Q: What does r²SCANh give for hydroxyl topaz (Al₂SiO₄(OH)₂) (Pnma, No. 62)?
A: The lattice constant a is 8.935 Å, the lattice parameter b is 8.507 Å and the c is 4.659 Å.

Task: estimate the r²SCANh result for Na₂In₂GeSe₆ (Cc, No. 9) (r2SCAN+rVV10 optimized structure).
Answer: calculated Eg (direct) 2.41 eV
In the lab, Na2In2GeSe6 (Cc) shows a band gap of 2.47 eV (powder, UV-vis-NIR diffuse reflectance).

Task: estimate the B3LYP result for Na2Mg(CO3)2 (R-3).
Answer: lattice constant a 4.951 Å and c 16.599 Å
Measurements on it find a = 4.939, c = 16.382 Å (single crystal, synchrotron single-crystal XRD).

Q: What does G0W0 from PBE give for BeAl₂O₄ (Pnma, No. 62) (based on the r2SCAN crystal structure)?
A: The calculated Eg (direct) is 9.54 eV.
Experiment gives it a band gap of 9.0 eV (chrysoberyl, single crystal).

Task: estimate the r²SCAN0 result for rock-salt LiBr (Fm-3m).
Answer: calculated energy band gap 7.5 eV
Measurements on it find a band gap of 7.6 eV (rock salt, mostly low-temperature values).

Q: What does BLYP give for KInSe₂ (C2/c, No. 15)?
A: The formation energy is -1.0 eV atom⁻¹.

Task: estimate the PET-MAD, Reuss's bound at 300 K, on a structure that the potential relaxed and DFT didn't result for rock-salt CaSe.
Answer: compression modulus 50 GPa
Experimentally, CaSe (Fm-3m) has a bulk modulus of 52 GPa (298 K, isothermal).

Q: What does AM05 give for tetragonal TlSe (I4/mcm)?
A: The volume per atom is 28 Å³ per atom.
Experiment gives it a volume of 28.02 Å³/atom (diffraction).

Q: What does revPBE give for CoPS₃ (C2/m, No. 12) (remark: it relaxed far from the starting structure)?
A: The lattice constant a is 5.822 Å, the lattice parameter b is 10.085 Å, the c is 9.352 Å and the β is 108.09 deg.
When CoPS3 (C2/m) is measured, a = 5.899, b = 10.214, c = 6.666 Å (298 K, synchrotron powder XRD, on the paper's own axes).

Task: estimate the HSE06+D3 result for AlB2-type TaB₂ (P6/mmm, No. 191).
Answer: lattice constant a 3.061 Å and c 3.247 Å
In experiments on TaB2 (P6/mmm), a = 3.088, c = 3.226 Å (hexagonal).

Task: estimate the B3LYP result for Ba4Ge3S9Cl2 (P63) (on the r2SCAN+rVV10 structure).
Answer: calculated Eg (direct) 4.09 eV
In experiments on it, the band gap is 2.91 eV (hexagonal).

Task: estimate the SCAN result for BaSO4 (Pnma).
Answer: compression modulus 61 GPa
As measured, it has a bulk modulus of 54.5 GPa (barite, isotropic polycrystal average).

Task: estimate the DFT (PBE) result for cochromite (CoCr₂O₄).
Answer: ε(0) 17

Task: estimate the r²SCAN+D3 result for monoclinic HfO2 (P21/c).
Answer: formation energy -3.8 eV atom⁻¹
Measurements on it find a formation enthalpy of -1144.7 kJ/mol, or -3.9547 eV/atom (monoclinic, 298 K).

Task: estimate the HSE06+D3 result for antifluorite Na₂Te.
Answer: calculated energy band gap 3.1 eV

Task: estimate the vdW-DF3-opt2 result for EuZn₂P₂ (P3̄m1, No. 164).
Answer: Eu spin moment 6.70 μ_B

Q: What does PBE+D3 give for Heusler Ru2HfSn (Fm-3m)?
A: The formation energy is -0.6 eV atom⁻¹.

Task: estimate the rev-vdW-DF2 result for CrCl3 (C2/m).
Answer: lattice constant a 5.967 Å, lattice parameter b 10.330 Å, c 6.083 Å and β 108.49 deg
As measured, it has a = 5.958, b = 10.333, c = 6.11 Å (powder X-ray diffraction with Si standard, on the paper's own axes).

Q: What does r²SCAN-L give for 3C-GaP?
A: The calculated Eg (direct) is 2.00 eV.
Experimentally, GaP (F-43m) has a smallest direct gap of 2.9 eV (sphalerite).

Q: What does vdW-DF-cx give for ferroelectric LiTaO₃?
A: The longitudinal wave velocity vl is 5.81 km/s, the transverse acoustic velocity is 3.47 km/s and the Debye characteristic temperature is 521 K.
In the lab, it shows a longitudinal speed of sound of 6.19 km/s (acoustic velocity for backward Brillouin scattering), a transverse speed of sound of 3.6 km/s and a Debye temperature of 452 K (single crystal, diffraction).

Task: estimate the OFR2 result for rutile MnF₂ (P4₂/mnm, No. 136).
Answer: C33 162 GPa, C44 25.4 GPa and C66 69.2 GPa
Experimentally, it has a C33 of 165.3 GPa (295 K, average of earlier room-temperature measurements), a C44 of 30.9 GPa (295 K, average of earlier room-temperature measurements) and a C66 of 72.08 GPa (rutile, single crystal, 300 K, ultrasonic velocity).

Task: estimate the PBEsol-1/2 result for Cs₂SnI₆ (Fm3̄m, No. 225) (r2SCAN+rVV10 optimized structure).
Answer: calculated energy band gap 0.8 eV

Q: What does r²SCANh give for Ni (Fm-3m)?
A: The magnetic moment per atom is 0.8 μ_B/atom.
Measurements on Ni (Fm-3m) find a saturation moment per atom of 0.61 μB (fcc, 298 K).

Task: estimate the LAK result for Ca12Al14O33 (I-4).
Answer: lattice constant a 12.037 Å and c 11.935 Å

Task: estimate the BLYP result for zinc-blende BSb.
Answer: lattice constant a 5.355 Å

Task: estimate the BLYP result for Na2Ti3O7 (P21/m) (remark: the highest polar mode's).
Answer: zone-centre transverse optical phonon frequency 857 1/cm

Q: What does PBE0 give for RbSc(SeO3)2 (P63mc)?
A: The formation energy is -1.8 eV atom⁻¹.

Task: estimate the DFT (PBE) result for CoP (Pnma, No. 62).
Answer: formation energy -0.6 eV atom⁻¹
Experiment gives it a formation enthalpy of -30 kcal/mol (orthorhombic, 298 K).

Q: What does revPBE+D3 give for Li₂B₄O₇ (I4₁cd, No. 110)?
A: The lattice constant a is 9.461 Å and the c is 10.246 Å.
Measurements on Li2B4O7 (I41cd) find a = 9.479, c = 10.29 Å (diffraction).

Task: estimate the HSE06 hybrid DFT result for LiMgPO₄ (Pnma, No. 62) (remark: of the electrons alone, at long wavelengths).
Answer: refractive index n 1.59 and birefringence Δn 0.0177

Task: estimate the HSEsol result for Heusler Pd₂HfGa.
Answer: lattice constant a 6.329 Å

Task: estimate the r2SCAN meta-GGA result for AlB2-type HfB₂ (P6/mmm, No. 191).
Answer: binding energy per atom relative to free atoms 7.34 eV atom⁻¹
In experiments on it, the cohesive energy is 7.24 eV per atom (hexagonal, atomization energy from thermochemical data at 298 K).